Mo7Ge [Pm-3] / OFR2 / DOS within ~0.2 eV of EF 0.791 states/eV per atom
NiCN2 [R-3m] / revPBE0 / volume 10.3 Å3/atom [observed: NiCN2 (P63/mmc): volume 9.98 Å³/atom (293 K, diffraction)]
As2OSeS [P1], -2.4% biaxial strain in the (010) plane, other dimensions held / HSE06+D3(BJ) / minimum optical phonon frequency ω_min at the Γ point (imaginary modes negative) 55.16 cm-1
Mg2Be2STe3 [P-4m2] / r2SCAN / minimum optical phonon frequency ω_min at the Γ point (imaginary modes negative) 38.61 cm-1
LaBaCl5 [C2/c] / r2SCAN / volume 27.7 Å3/atom
Na2KP [Pmmn], (001) plane strained biaxially by +0.75% / PET-OMAD-S (machine-learned potential) / minimum optical phonon frequency ω_min at the Γ point (imaginary modes negative) 55.36 cm-1
TlTeO3F [P21/m] / r2SCAN (remark: doubtful: two programs disagree under PBEsol) / mean Te–neighbor distance (3 nearest neighbors) 1.879 Å
Ru2Ta [P-6m2] / HSE06 / volume 14.8 Å3/atom
Al9CuAg2 [P-3m1] / r2SCAN / lattice constant a 5.704 Å / unit cell dimension c 6.772 Å / density 4.544 g/cc / mean NN distance 2.757 Å
CuNi [Amm2], at the lattice parameters of RhCu / HSE06 / calculated energy band gap 0.00 eV
Al2In3P4Sb [Imm2], +1.6% strain applied along the [100] axis / r2SCAN / volume 25.4 Å3/atom
rutile-type IrO2, -3% strain applied along the [001] axis / SevenNet-0 (machine-learned potential) / volume 11.0 Å3/atom [observed: unstrained IrO2 (P42/mnm): volume 10.68 Å³/atom (diffraction)]